Calculated properties

We ran SCC-DFTB (tight binding) on rhombohedral Ag (space group R-3m, #166) (-3% uniaxial deformation along [1-100]) and found that its atomic volume is 19.2 A^3/atom. In the lab, unstrained Ag (Fm-3m) shows a volume of 17.06 Å³/atom (diffraction).
When LaYO3 (space group P3m1) is calculated with LDA, the formation energy per atom is -3.80 eV/atom.